* Si3C (P-3m1): PET-OMAD-S (machine-learned potential) formation energy 0.2 eV/atom
* cubic Pt₃Co (#221), -1.5% (001) biaxial strain: MEAM (force field) volume 14 Å³/atom; vs experiment: unstrained Pt3Co (Pm-3m): volume 14.06 Å³/atom (diffraction)